{"compound": "BrCl₃PdTl₂", "space_group": "Amm2, orthorhombic", "system": "+0.8% [001] uniaxial strain", "method": "MACE-MPA-0 (machine-learned potential)", "volume [Å³/atom]": 35.0}
{"compound": "AlRu₃Ti₂", "space_group": "Cmmm, orthorhombic", "method": "DFT-PBEsol", "volume [Å³/atom]": 13.8}
{"compound": "I₆In₂LaRb", "space_group": "R3, rhombohedral", "method": "PET-MAD-S 1.6 (machine-learned potential)", "elastic modulus C44 [GPa]": 4.10, "Poisson's ratio (Voigt–Reuss–Hill average)": 0.403, "polycrystalline longitudinal sound velocity [km s⁻¹]": 1.738, "transverse elastic wave velocity in the polycrystal [km s⁻¹]": 0.701, "Debye temperature from elastic constants [K]": 64.37}
{"compound": "Ba₂BiKO₅", "space_group": "Immm, orthorhombic", "system": "(010)-plane biaxial strain: -1%", "method": "DFT-r2SCAN", "remark": "without LO-TO splitting", "highest optical phonon frequency at Γ [cm-1]": 577}
{"compound": "Ag₄Al₃InSc₄", "space_group": "Imm2, orthorhombic", "method": "DFT-HSE06", "D(E) averaged from about 0.4 eV below to about 0.4 eV above EF [states/eV per atom]": 0.514, "max. Γ phonon freq. (computed cell) [cm-1]": 310.1, "excess enthalpy over a mechanical mixture of P6̄m2 ScAgIn and P6̄m2 ScAgAl [meV per atom]": 3.400}
{"compound": "Al₃As₄GaIn₂P₂", "space_group": "Cm, monoclinic", "system": "at p = 1 GPa", "method": "DFT-HSE06", "remark": "without LO-TO splitting", "highest optical phonon frequency at Γ [cm-1]": 394}
{"compound": "Bi₅O₁₂SbW", "space_group": "P1, triclinic", "system": "(010)-plane biaxial strain: +3%", "method": "TPSS", "calculated Eg^dir [eV]": 2.488}
{"compound": "AsCdLi", "space_group": "P6₃mc, hexagonal", "method": "DFT-PBEsol", "ΔHf [eV atom⁻¹]": -0.42}
{"compound": "CrMgTi₂", "space_group": "P4/mmm, tetragonal", "method": "optB88-vdW", "ΔHf [eV atom⁻¹]": 0.04}
{"compound": "N₄Ti₃Zr", "space_group": "I4/mmm, tetragonal", "method": "r2SCAN+SOC", "ΔHf [eV atom⁻¹]": -1.89}
{"compound": "MgZnI3Br", "space_group": "P1", "method": "rVV10", "crystallographic density Dx [g/cm^3]": 4.076, "mean NN distance [angstrom]": 2.589, "lattice parameter along the a axis [angstrom]": 5.768, "unit cell dimension b [angstrom]": 6.673, "unit-cell parameter c [angstrom]": 7.269, "⟨d⟩ from the Mg site to its 4 NNs [angstrom]": 2.710}
{"compound": "Al₉ScZr₂", "space_group": "P3̄m1, trigonal", "method": "MS-B86bl", "D(E) averaged from about 0.4 eV below to about 0.4 eV above EF [states/eV per atom]": 0.365, "excess enthalpy over a mechanical mixture of Pm3̄m ScAl₃ and Pm3̄m ZrAl₃ [meV per atom]": -0.304}
{"compound": "S₄Se₂Ti₂Zr", "space_group": "P3m1, trigonal", "system": "(0001)-plane biaxial strain: +1%", "method": "rVV10", "remark": "without LO-TO splitting", "highest optical phonon frequency at Γ [cm-1]": 332}
{"compound": "Al2BP3", "space_group": "Imm2", "system": "+0.75% biaxial strain in the (001) plane", "method": "DFT-HSE06", "calculated energy gap [eV]": 1.60}
{"compound": "Fe₄Si₃Zr", "space_group": "P4/mmm, tetragonal", "method": "SevenNet-0 (machine-learned potential)", "min. optical phonon freq. at Γ (imag. as negative) [cm-1]": 88.58}
{"compound": "EuFLiS", "space_group": "P4/nmm, tetragonal", "method": "PBEsol+U", "magnetic moment [Bohr magnetons per atom]": 1.75}
{"compound": "disilver telluride (Ag₂Te)", "space_group": "P2₁2₁2₁, orthorhombic", "method": "DFT-r2SCAN", "remark": "without LO-TO splitting", "highest optical phonon frequency at Γ [cm-1]": 160}
{"compound": "Al₃As₃GaP", "space_group": "Amm2, orthorhombic", "system": "(001)-plane biaxial strain: +3%", "method": "DFT-r2SCAN", "remark": "without LO-TO splitting", "highest optical phonon frequency at Γ [cm-1]": 394}
{"compound": "CN₅Zr₆", "space_group": "P3̄m1, trigonal", "method": "DFT-PBEsol", "min. optical phonon freq. at Γ (imag. as negative) [cm-1]": 96.93, "ρph(300 K) in the ab plane [uOhm cm]": 13.62, "phonon-limited resistivity along the c axis at room temperature [uOhm cm]": 17.53, "e-ph coupling constant": 0.604, "electronic MFP λe (T = 300 K) [nm]": 6.521}
{"compound": "C₄CdN₄PbS₄", "space_group": "C2, monoclinic", "method": "optB88-vdW", "remark": "doubtful", "direction-averaged hole mass mh (harmonic mean) [mₑ]": 5.012}
{"compound": "GaPPt₅", "space_group": "P4/mmm, tetragonal", "system": "in the unit cell of Pt₅SnP", "method": "DFT-r2SCAN", "mean NN distance [angstrom]": 2.564, "⟨d⟩ from the Ga site to its 12 NNs [angstrom]": 2.843}
{"compound": "CaHgSe₂", "space_group": "R3̄m, rhombohedral", "method": "EV93", "remark": "doubtful", "electron effective mass [mₑ]": 0.14}
{"compound": "dinickel orthosilicate spinel", "measured": "Ni2SiO4 (Pnma): ordered moment 2.03 μB (for Ni, 2 K, neutron powder diffraction)", "method": "r2SCAN+rVV10", "maximum atom-resolved spin moment [Bohr magnetons]": 1.681}
{"compound": "SrLuCo4Ge4", "space_group": "Cmmm", "method": "DFT-PBEsol", "polycrystalline longitudinal sound velocity [km s⁻¹]": 5.082, "transverse elastic wave velocity in the polycrystal [km s⁻¹]": 2.903, "Debye temperature from elastic constants [K]": 383.8}